compound, space group, system, method, remark, result, experiment
ZnAlSbS, "R3m, rhombohedral", at the lattice parameters of ZnAlAsS, MGGAC, -, computed smallest valence-to-conduction band gap at the same k-point 0.688 eV, -
La2AlSi, Pmc21, -, vdW-DF3-opt2, -, enthalpy of formation -0.60 eV/atom, -
Ga7As6N, I-4m2, -, PBEsol, -, enthalpy of formation -0.22 eV/atom, -
K₂CaCdBi₂, "P4̄m2, tetragonal", at the lattice parameters of K₂CaCdSb₂, PBEsol, -, computed smallest valence-to-conduction band gap at the same k-point 0.282 eV, -
RbAgBr₂, "P4/nmm, tetragonal", at the lattice parameters of CsAgBr₂, PBEsol, -, "frequency of the lowest Γ-point optical mode (negative values denote imaginary frequencies) 23.04 cm⁻¹; relative permittivity εr (electronic contribution, averaged over directions) 3.561; n∞ (orientational average) 1.887; extraordinary minus ordinary refractive index -0.097", -
barium hexafluorostannate, "Cmme, orthorhombic", -, SevenNet-l3i5+D3(BJ) (machine-learned potential), without LO-TO splitting, highest Γ-point phonon frequency 513 cm⁻¹, -
Nb₂VCN₂, "Amm2, orthorhombic", -, r2SCAN, -, volume 10.3 Å^3/atom, -
cadmium tin nitride, "I4̄2d, tetragonal", -, CAM-B3LYP, -, volume 15.5 Å^3/atom, -
WAs2, P6422, on the lattice of TaAs2, HSE06, doubtful, "near-Fermi-level density of states (DOS, window half-width ≈ 0.2 eV) 0.500 states/eV per atom", -
GaBAs₂, "P3m1, trigonal", biaxially strained by +1.2% in the (0001) plane, PBEsol, -, volume 18.3 Å^3/atom, -
BiAlTe3, P21/m, -, optB86b-vdW, -, computed energy band gap 0.38 eV, -
CuZn₂Al, "I4̄m2, tetragonal", -, PET-OMat-S (machine-learned potential), -, frequency of the lowest Γ-point optical mode (negative values denote imaginary frequencies) 127.4 cm⁻¹, -
ScYAlN₃, "P3̄m1, trigonal", -, PET-OMAD-S (machine-learned potential), -, GH 124.9 GPa; isotropic Young's modulus in the Voigt–Reuss–Hill (VRH) scheme 308.5 GPa; elastic stiffness constant C11 385.1 GPa; elastic stiffness constant C12 122.0 GPa; elastic stiffness constant C13 78.90 GPa; elastic stiffness constant C33 417.3 GPa, -
Mg₅Hg₃S₈, "P3m1, trigonal", -, PET-OMat-S (machine-learned potential), -, bulk modulus K 53 GPa, -
Ge₂Nb₂O₇, "C2/m, monoclinic", -, optPBE-vdW, -, frequency of the lowest Γ-point optical mode (negative values denote imaginary frequencies) -114.3 cm⁻¹, -
SnSiO₄, "Cmmm, orthorhombic", biaxially strained by +3% in the (010) plane, r2SCAN, -, volume 10.4 Å^3/atom, -
NbPdGe, "I4mm, tetragonal", -, r2SCAN, -, crystallographic density Dx 9.536 g/cm3; ⟨dNN⟩ 2.662 Å; a-axis lattice constant 2.989 Å; c-axis lattice parameter 10.60 Å; mean Ge-site bond distance (CN = 12) 2.793 Å, -
zinc-blende beryllium oxide, -, "(110) plane strained biaxially by +2%, remaining dimensions unchanged", MS2, -, "total energy per atom referenced to zero strain 8.897 meV per atom; average in-plane normal stress (+ tensile, − compressive) 10.72 GPa", -
In₃GaAs₂P₂, "Pmm2, orthorhombic", -, HSE06, -, crystallographic density Dx 5.075 g/cm3; ⟨dNN⟩ 2.499 Å; a-axis lattice constant 4.168 Å; cell length b 8.324 Å; c-axis lattice parameter 5.903 Å; P–neighbour distance averaged over the 4 closest atoms 2.525 Å, -
HfTiS4, P-3m1, "+3.6% biaxial strain in the (0001) plane, other dimensions held", LDA+U, -, computed energy band gap 0.54 eV, -
Ti3WAl4, C2/m, -, BEEF-vdW, -, enthalpy of formation -0.33 eV/atom, -
Sc₃InGa₂N₆, "P3m1, trigonal", -, r2SCAN, -, hole eff. mass (directional harmonic avg.) 0.517 m₀, -
SrGaH₅, "F4̄3m, cubic", at the lattice parameters of BaGaH₅, PBEsol+D3, -, computed smallest valence-to-conduction band gap at the same k-point 2.433 eV, -
Nb4N5, I4/m, -0.75% uniaxial strain along [100], r2SCAN, -, c-axis lattice parameter 4.284 Å; crystallographic density Dx 7.272 g/cm3; ⟨dNN⟩ 2.108 Å; minimum first-shell coordination distance d_min of N 2.071 Å; largest N–ligand distance in the first coordination shell 2.212 Å; average lateral strain 0.145 %, "unstrained Nb4N5 (I4/m): a = 6.873, c = 4.298 Å (diffraction)"
Nb₃Mo₄, "R3m, rhombohedral", -, TM, doubtful: it includes the strain energy of another functional's geometry, enthalpy of formation -0.10 eV/atom, -
MgAu2SiTe4, I-42m, -, HSE06, -, computed smallest valence-to-conduction band gap at the same k-point 0.700 eV, -
K₄Pd₂S₅O, "Cm, monoclinic", -, PBEsol, -, isotropic aggregate VP 3.809 km/s; polycrystalline shear wave velocity 1.788 km/s; θD from elastic constants 216.5 K, -
stannite-type CZTSe, -, biaxially strained by -1% in the (110) plane, HISS, -, "computed smallest valence-to-conduction band gap at the same k-point 1.187 eV; total energy per atom referenced to zero strain 1.810 meV per atom; average in-plane normal stress (+ tensile, − compressive) -1.259 GPa", unstrained Cu2ZnSnSe4 (I-4): band gap 1.0 eV
Sr3Sc2O5S, P4/mmm, +2.25% biaxial strain in the (001) plane, PET-MAD-S 1.6 (machine-learned potential), -, volume 16.6 Å^3/atom, -
AgCu, P63/mmc, on the lattice of SnCu, PET-OMat-S (machine-learned potential), -, frequency of the lowest Γ-point optical mode (negative values denote imaginary frequencies) 53.78 cm⁻¹, -
BeHgS₂, "P4̄m2, tetragonal", -, GLLB-SC, -, electron band mass 0.21 m₀, -
FrLuTe2, P63/mmc, -, r²SCAN+D3(BJ), -, hole eff. mass (directional harmonic avg.) 0.406 m₀, -